Computed values

Mg2Sb2Yb (space group P-3m1, No. 164) / hybrid DFT (HSE06) / heat of formation -0.84 eV/atom
Ir7Ga (space group Fm-3m) / r2SCAN+SOC / mean atomic volume 14.2 Å^3/atom
zircon-type O4VY / r2SCAN+D3(BJ) / mean electronic dielectric constant ε_∞ 3.976 / mean long-wavelength refractive index 1.994 / extraordinary minus ordinary refractive index 0.187 [experiment: refractive index 1.98 (zircon type, at 589 nm, synthetic), size of the birefringence 0.23 (tetragonal, single crystal, at 589 nm)]
CGe7 (space group Amm2, No. 38), -1.6% biaxial strain in the (001) plane / DFT (PBEsol) (remark: without LO-TO splitting) / top zone-centre optical mode 536 cm-1
As2Ni2Sr (space group I4/mmm, No. 139) / DFT (r2SCAN) / ρλ figure of merit for c-axis transport 22.48 10⁻¹⁶ Ω m²
AlN6Sc2Y3 (space group C2/m, No. 12) / DFT (PBEsol) (remark: without LO-TO splitting) / top zone-centre optical mode 623 cm-1
Ca2LaNbO6 (space group R3, No. 146), -2% biaxial strain in the (0001) plane / DFT (PBEsol) / mean atomic volume 13.9 Å^3/atom
CdO5SiSn (space group C2/c, No. 15), -2.4% uniaxial strain along [001], other dimensions held / DFT (r2SCAN) / strain-induced change in total energy 4.913 meV atom⁻¹ / uniaxial tensile stress (negative in compression) -5.489 GPa
CoGePt (space group F-43m, No. 216) / PET-OMat-S (machine-learned potential) / heat of formation -0.19 eV/atom
Be2Mg2Se3Te (space group R3m, No. 160) / DFT (r2SCAN) / mean atomic volume 23.2 Å^3/atom
Ag2Cl6RbY (space group R-3, No. 148) / hybrid DFT (HSE06) / min. optical phonon freq. at Γ (imag. as negative) 28.15 cm-1
F2HfN2O6 (space group P-3m1, No. 164) / TASK / electron band mass 0.90 m₀
AsBaRu (space group P4/nmm, No. 129), on the lattice of BaRuP / MACE-MPA-0 (machine-learned potential) / min. optical phonon freq. at Γ (imag. as negative) 57.13 cm-1
rock-salt HfN (space group Fm-3m), +1.6% uniaxial strain along [111] / DFT (PBEsol) / mean atomic volume 11.5 Å^3/atom [experiment: unstrained HfN (Fm-3m): volume 11.53 Å³/atom (diffraction)]
ordered Zn0.5Hg0.5Te (space group P3m1, No. 156), +1.5% biaxial strain in the (11-20) plane / SevenNet-l3i5 (machine-learned potential) / strain-induced change in total energy 2.845 meV atom⁻¹ / average in-plane stress (tensile positive) 0.919 GPa
Ag2Al (space group C2/c, No. 15), on the lattice of Ag2In / hybrid DFT (HSE06) / density of electronic states g(E) within roughly 0.2 eV on either side of the Fermi level 0.287 states/eV per atom